DFT results

Task: estimate the DFT (r2SCAN) result for SrLa2Rh4As4 in Pmmm.
Answer: elastic constant C44 34.8 GPa, elastic constant C55 49.1 GPa and elastic constant C66 55.4 GPa

Q: What does r²SCAN+rVV10 shifted to the HSE06 gap give for AuInTe2 in I-42m?
A: The calculated absorption onset relative to the band gap is 0.29 eV, the absorption threshold for vertical transitions at α = 10 μm⁻¹ is 2.55 eV, the direct optical absorption coefficient α at λ = 589 nm is 0.93 per μm and the theoretical maximum power conversion efficiency of a 0.5 μm thick solar cell from direct absorption is 18.4 %.

Task: estimate the DFT (r2SCAN) result for NaAlGe (sodium aluminum germanide) in #129.
Answer: mean atomic volume 21 Å³/atom
Experimentally, it has a volume of 21.46 Å³/atom (diffraction).

Task: estimate the r²SCAN+U result for Zn5Co19O32 (zinc cobalt oxide) in #160.
Answer: electron effective mass in the ab plane 1.1 m0 and electron mass parallel to the c-axis 2.0 m0